{"formula": "ordered KCd0.5Hg0.5F3", "sg": "P4/mmm, No. 123", "case": "P = 4.5 GPa", "xc": "PET-MAD-S 1.6 (machine-learned potential)", "volume [Å³ per atom]": 17}
{"formula": "H2MgNi", "sg": "P4/mmm, No. 123", "case": "biaxial ε_∥ = +1%, (001) plane", "xc": "DFT-PBE", "volume [Å³ per atom]": 9}
{"formula": "As3HSr5", "sg": "P6_3/mcm, No. 193", "experimental value": "volume 27.93 Å³/atom (diffraction)", "xc": "PET-OMAD-S (machine-learned potential)", "volume [Å³ per atom]": 27}
{"formula": "S2W", "sg": "P6_3/mmc, No. 194", "case": "biaxial ε_∥ = -2.4%, (0001) plane", "experimental value": "unstrained S2W (P63/mmc): volume 17.68 Å³/atom (diffraction)", "xc": "PBE+D3(BJ)", "volume [Å³ per atom]": 17}
{"formula": "HfGeTi2O8", "sg": "Pmm2", "xc": "PBE+D3(BJ)", "volume [Å³ per atom]": 11}
{"formula": "AlO3Sc", "sg": "Pm-3m, No. 221", "experimental value": "AlO3Sc (Pnma): volume 9.30 Å³/atom (293 K, diffraction)", "xc": "MACE-MPA-0 (machine-learned potential)", "volume [Å³ per atom]": 10}
{"formula": "β-CuI", "sg": "P-3m1, No. 164", "experimental value": "CuI (F-43m): volume 29.08 Å³/atom (diffraction)", "xc": "PBE+D2", "volume [Å³ per atom]": 26}
{"formula": "TiFeO3", "sg": "R3c", "experimental value": "TiFeO3 (R-3): volume 10.53 Å³/atom (diffraction)", "xc": "DFT-PBE", "remark": "not the ground state", "volume [Å³ per atom]": 11}
{"formula": "GeO6Si2", "sg": "C222, No. 21", "xc": "rigid-ion Morse (force field)", "volume [Å³ per atom]": 15}
{"formula": "CdO4SnZn", "sg": "Pmma, No. 51", "case": "biaxial ε_∥ = +1.6%, (001) plane", "xc": "vdW-DF-cx", "volume [Å³ per atom]": 13}
{"formula": "BInN2", "sg": "Pmm2, No. 25", "xc": "rev-vdW-DF2", "volume [Å³ per atom]": 13}
{"formula": "ordered Sc0.5Al0.5N", "sg": "C2/m, No. 12", "case": "biaxial ε_∥ = -0.8%, (010) plane", "xc": "CHGNet 0.3.0 (machine-learned potential)", "volume [Å³ per atom]": 10}
{"formula": "C5Si3Ti2", "sg": "P3m1, No. 156", "case": "+2.4% [1-100] uniaxial strain", "xc": "MACE-MPA-0 (machine-learned potential)", "volume [Å³ per atom]": 12}
{"formula": "CaCu3Ti4O12", "sg": "Im-3", "experimental value": "volume 10.09 Å³/atom (diffraction)", "xc": "SevenNet-0 (machine-learned potential)", "volume [Å³ per atom]": 10}
{"formula": "fcc Ac", "xc": "CHGNet 0.3.0 (machine-learned potential)", "volume [Å³ per atom]": 45}
{"formula": "Hf2ZrSSe5", "sg": "P3m1", "case": "+1.6% biaxial strain in the (0001) plane", "xc": "DFT (LDA)", "volume [Å³ per atom]": 24}
{"formula": "Cu4ScY3", "sg": "Im-3m, No. 229", "xc": "DFT (LDA)", "volume [Å³ per atom]": 18}
{"formula": "ZrWMo4N6", "sg": "P3m1", "case": "-1.5% uniaxial strain along [1-100]", "xc": "DFT-PBEsol", "volume [Å³ per atom]": 10}
{"formula": "Nb4P8Pt3", "sg": "P-4m2, No. 115", "xc": "PET-OMat-S (machine-learned potential)", "volume [Å³ per atom]": 16}
{"formula": "BeCd4Se2Te3", "sg": "Cm, No. 8", "case": "+1% [001] uniaxial strain", "xc": "DFT-PBEsol", "volume [Å³ per atom]": 29}
{"formula": "FNaNb4O5", "sg": "P4/mmm, No. 123", "case": "biaxial ε_∥ = +1%, (001) plane", "xc": "DFT-r2SCAN", "volume [Å³ per atom]": 13}
{"formula": "ZnGeAs2", "sg": "Pna21", "experimental value": "ZnGeAs2 (I-42d): volume 22.40 Å³/atom (diffraction)", "xc": "PBE+D3", "volume [Å³ per atom]": 23}
{"formula": "WC2", "sg": "P6222", "xc": "DFT-PBE", "volume [Å³ per atom]": 9}
{"formula": "CNTi4", "sg": "I-4m2, No. 119", "xc": "rSCAN", "volume [Å³ per atom]": 13}